First-principles data

Calculations on zinc-blende GaSb [F-43m] with TASK yield a directionally averaged hole effective mass (harmonic mean) of 0.091 m₀. Experiment gives it a hole mass of 0.28 mₑ (of the heavy holes).
Calculations on ordered Sn0.25Ge0.75Se0.5S0.5 [#6] ((001) plane strained biaxially by +1.5%) with PW91 yield a directionally averaged hole effective mass (harmonic mean) of 0.524 m₀.